Simulation summary

crystal & space group & system & theory & remark & volume [Å³ per atom] & experimental value \\
\hline
zinc-blende cadmium selenide & - & under uniaxial strain of -0.8% in the [111] direction & AM05 & - & 28.6 & unstrained CdSe (P63mc): volume = 28.05 Å³/atom (diffraction) \\
tetragonal Al$_{3}$Ru$_{4}$Ti & I4/mmm, no. 139 & - & N12 & - & 13.4 & - \\
Sr2NBr & R3m & - & PET-OMat-S (machine-learned potential) & - & 25.1 & Sr2NBr (R-3m): volume = 24.37 Å³/atom (diffraction) \\
InSiTe3 & P-31m & +2.4% biaxial strain in the (0001) plane & MACE-MPA-0+D3(BJ) (machine-learned potential) & - & 31.6 & - \\
cubic RhNi$_{3}$Si$_{8}$ & Pm$\bar{3}$m, no. 221 & - & r2SCAN & - & 13.4 & - \\
orthorhombic Mo$_{2}$Nb & Cmcm, no. 63 & pressure: 4 GPa & TM & - & 16.0 & - \\
Si5C & Imm2 & at 6 GPa & HSE12s & - & 15.5 & - \\
orthorhombic AuSrSb & Amm2, no. 38 & - & r2SCAN & - & 28.7 & AuSrSb (P63/mmc): volume = 27.40 Å³/atom (diffraction) \\
trigonal Zn$_{6}$Se$_{5}$S & P31m, no. 157 & - & r2SCAN & - & 22.2 & - \\
hexagonal Zn$_{3}$Cu$_{2}$PtZr$_{3}$ & P$\bar{6}$2m, no. 189 & - & r2SCAN & doubtful: it relaxed to a cell whose proportions differ from the given one's by over 8% & 16.6 & - \\
tetragonal GaZn$_{2}$Y$_{3}$ & P4/mmm, no. 123 & - & r2SCAN+SOC & - & 22.7 & - \\
tetragonal PdFe$_{2}$Ti$_{3}$ & P4/mmm, no. 123 & - & r2SCAN & - & 13.6 & - \\